First-principles data

Crystal  Symmetry  Case  Method  Remark  Result  lab value
monoclinic Ba$_{3}$Cu$_{2}$O$_{6}$Sr  C2, monoclinic  -  GGA-PBEsol  doubtful: the gap is so narrow that the bands may be crossed or inverted  computed direct band gap 0.049 eV  -
ferroelectric lithium tantalate  R3c, rhombohedral  +1% uniaxial strain along [1-100]  TASK  -  computed direct band gap 4.881 eV  unstrained LiTaO3 (R3c): smallest direct gap 4.9 eV (298 K)
orthorhombic AgAsNa$_{2}$S$_{4}$  Pmn2$_{1}$, orthorhombic  on the lattice of AgCu2AsS4  HSE  -  computed direct band gap 2.151 eV  -
tetragonal Al$_{2}$Ga$_{5}$Sb$_{7}$  I$\bar{4}$m2, tetragonal  -1.2% uniaxial strain along [001]  HSE  -  computed direct band gap 1.009 eV; ΔE vs. the undeformed cell 0.923 meV per atom; σ$_{uniaxial}$ (tensile > 0) -0.756 GPa  -
triclinic C$_{10}$H$_{10}$Au$_{2}$Cl$_{2}$N$_{2}$Se$_{2}$  P$\bar{1}$, triclinic  -  HSE06+D3  -  computed direct band gap 2.955 eV; directional harmonic mean hole mass ⟨1/m$_{h}$*⟩⁻¹ 3.583 m0  -
hexagonal MgSeSnTe  P6$_{3}$mc, hexagonal  -  r2SCAN+rVV10  -  computed direct band gap 1.522 eV  -
orthorhombic LaYO$_{3}$ (lanthanum yttrium oxide)  Imma, orthorhombic  +2% biaxial strain in the (100) plane, other dimensions held  GGA-PBEsol  -  computed direct band gap 3.490 eV  -
cubic BiO$_{6}$PbSbSr  F$\bar{4}$3m, cubic  -  HSE  -  computed direct band gap 2.477 eV; directional harmonic mean hole mass ⟨1/m$_{h}$*⟩⁻¹ 0.584 m0  -
orthorhombic BiNbO$_{4}$ (bismuth niobate)  Cmc2$_{1}$, orthorhombic  -2% uniaxial strain along [100]  HSE  -  computed direct band gap 4.016 eV; ΔE vs. the undeformed cell 4.842 meV per atom; σ$_{uniaxial}$ (tensile > 0) -5.437 GPa  unstrained BiNbO4 (P-1): band gap 3.36 eV (powder, diffuse reflectance)
BaBi2O4  Fd-3m  -  r²SCAN  -  computed direct band gap 1.622 eV  -
monoclinic AsP$_{2}$Te$_{6}$Tl  P2$_{1}$, monoclinic  -  HSE  -  computed direct band gap 0.942 eV  -
monoclinic PtS$_{10}$Ti$_{4}$  C2/m, monoclinic  -  rev-vdW-DF2  doubtful: the gap is so narrow that the bands may be crossed or inverted  computed direct band gap 0.208 eV  -
tetragonal MgTe$_{8}$Zn$_{7}$  I$\bar{4}$2m, tetragonal  -  r2SCAN0  -  computed direct band gap 3.188 eV  -
triclinic C$_{5}$H$_{9}$NO$_{6}$S  P$\bar{1}$, triclinic  -  PBEsol+D3(BJ)  -  computed direct band gap 3.153 eV  -
tetragonal As$_{2}$BiCd$_{4}$K$_{4}$Sb  I4mm, tetragonal  -3.6% biaxial strain in the (110) plane, other dimensions held  HSEsol  -  computed direct band gap 0.523 eV  -
rhombohedral Al$_{3}$GaN$_{7}$Sc$_{3}$  R3m, rhombohedral  +1% uniaxial strain along [1-100]  HSE  -  computed direct band gap 3.131 eV  -
tetragonal Ba$_{2}$Hf$_{3}$O$_{9}$Sr  P4/mmm, tetragonal  at 4.5 GPa  GLLB-SC  -  computed direct band gap 6.847 eV  -
HfZr2TiS8  C222  -  HSE  -  computed direct band gap 0.659 eV  -
Pb6HgSTe6  R3m  -  HSE  -  computed direct band gap 1.041 eV  -
rhombohedral La$_{2}$STe$_{2}$  R$\bar{3}$m, rhombohedral  -  vdW-DF-cx  -  computed direct band gap 1.252 eV  -
tetragonal Al$_{2}$PSb  I$\bar{4}$2d, tetragonal  -0.8% uniaxial strain along [100]  GGA-PBEsol  -  computed direct band gap 1.127 eV  -
rhombohedral HfLa$_{2}$MgO$_{6}$  R$\bar{3}$, rhombohedral  -  GW (G0W0@HSE06)  -  computed direct band gap 7.048 eV  -
Cu2SiS3  Cc  on the lattice of Cu2SiSe3  mTASK  -  computed direct band gap 2.330 eV  -
tetragonal LiGaSe$_{2}$ (LGSe)  I$\bar{4}$2d, tetragonal  on the lattice of LiAlSe2  HSE  -  computed direct band gap 3.228 eV; directional harmonic mean hole mass ⟨1/m$_{h}$*⟩⁻¹ 0.467 m0  unstrained LiGaSe2 (I-42d): band gap 3.4 eV (powder, optical band gap)